We ran vdW-DF3-opt1 on Ni substituting for Ir in Sr2IrGe in R3m (25% Ni) and found that its near-Fermi-level density of states (DOS, window half-width ≈ 0.4 eV) is 0.841 states/eV per atom.

We ran DFT-PBEsol on Pd_Hf in Hf2S in P6_3/mmc (2.08% Pd) and found that its near-Fermi-level density of states (DOS, window half-width ≈ 0.4 eV) is 0.462 states/eV per atom.

We ran DFT-PBEsol on CaIrSn (100) in P4/nmm (4.4 Å film) and found that its E_surf is 1.02 J/m².

When the (100) surface of BaI4 in P-1 (23.0 Å film) is calculated with DFT-HSE06, the E_surf is 0.11 J/m².

When a neutral La-on-Pd antisite in LaScPd2 in P4/mmm (32-atom cell, from the pure elements) is calculated with DFT-PBEsol, the formation enthalpy is 2.21 eV.

We ran DFT-HSE06 on Zr3IrN in Cmcm and found that its near-Fermi-level density of states (DOS, window half-width ≈ 0.4 eV) is 0.361 states/eV per atom.

When MgMoN2 (11-20) in P6_3/mmc (7.2 Å film) is calculated with DFT-HSE06 (remark: doubtful: it includes the strain energy of another functional's geometry), the E_surf is 3.37 J/m².

We ran HSEsol on the (100) surface of LiSrBi in Pnma (4.0 Å film) (remark: doubtful: the cells may differ in a second way, such as a distortion that only some of them made, so their differences needn't come from the stated change) and found that its computed smallest direct gap is 1.327 eV.

We ran MACE-MPA-0 (machine-learned potential) on K8CoCuP4 in P2/m and found that its transverse acoustic velocity vT in polycrystalline form is 2.049 km s⁻¹ and its Debye temperature derived from elastic moduli is 210.3 K.

We ran DFT-r2SCAN on a film with its surfaces parallel to the (001) planes of LaZn2In (about 8 Å thick (on the ordered crystal's own axes), with Sn for the outermost In) and found that its near-Fermi-level density of states (DOS, window half-width ≈ 0.2 eV) is 0.264 states/eV per atom.

We ran DFT-HSE06 on Sr2Zn3InGe4 in P-4m2 (remark: doubtful: it includes the strain energy of another functional's geometry) and found that its ΔHf is -0.34 eV atom⁻¹.

When Y3Ni2AuIn3 (10-10) in P-62m (6.5 Å film) is calculated with PBEsol+DMFT, the largest persistent d-electron local moment in the paramagnet is 0.037 μ_B, the maximum equal-time d-shell moment is 0.985 μ_B and the quasiparticle mass enhancement is 1.037.

We ran DFT (LDA) on SrCaSi4 (11-20) in P-3m1 (7.8 Å film) and found that its near-Fermi-level density of states (DOS, window half-width ≈ 0.2 eV) is 0.357 states/eV per atom.

We ran DFT-PBEsol on Fe2In3GaSe8 in C2 and found that its near-Fermi-level density of states (DOS, window half-width ≈ 0.4 eV) is 0.388 states/eV per atom, its spin polarization ratio near the Fermi energy is -92.27 %, its maximum local spin moment is 3.180 μ_B and its energy relative to the composition-weighted average of FeIn2Se4 and FeGa2Se4 in their I-42m forms is 2.767 meV per atom.

We ran DFT-r2SCAN on VNiGe (001) in P2_1/m (6.7 Å film) and found that its work function Φ is 4.65 eV.

When Ti4SiGeW2C8 in Cm is calculated with DFT-HSE06 (remark: doubtful: it includes the strain energy of another functional's geometry), the ΔHf is 0.05 eV atom⁻¹.

When Bi_Sn (site 1 of 2) in Pd12CuSn3 in P4/mmm (1 in 6) is calculated with DFT-r2SCAN, the energy of substitution is 0.99 eV.

We ran DFT-r2SCAN on Cu2HgGeSe2Te2 (110) in Fmm2 (11.9 Å film) and found that its E_surf is 0.43 J/m².

When a nanosheet of Pb4O2SBr2 in C2/m (2 layers) is calculated with rVV10, the E_vac − E_VBM is 5.67 eV.

When V_Zn^{×} in Zr3IrRhAuZn3 in P3 (27-atom cell) is calculated with DFT-PBEsol, the near-Fermi-level density of states (DOS, window half-width ≈ 0.4 eV) is 0.603 states/eV per atom.

When In_Ag in orthorhombic AgAlO2 (1 in 8) is calculated with DFT-HSE06, the computed maximum bandgap in the neighbourhood of the Fermi energy is 1.769 eV and the computed E_gap (HOMO-LUMO) is 1.769 eV. Experimentally, undoped AgAlO2 (Pna21) has a band gap of 2.95 eV (powder).

When a film with its surfaces parallel to the (111) planes of YbIn3 (about 8 Å thick, with Ga for the outermost In) is calculated with WC (remark: doubtful), the near-Fermi-level density of states (DOS, window half-width ≈ 0.2 eV) is 0.850 states/eV per atom.

When Ti5MoCu2 (100) in I4/mmm (8.9 Å film) is calculated with DFT-r2SCAN, the work function Φ is 4.23 eV.

When Ti12Fe3Co in C2/m is calculated with DFT-r2SCAN, the average distance between Fe and its 8 nearest neighbours is 2.575 Å and the average distance between Co and its 8 nearest neighbours is 2.595 Å.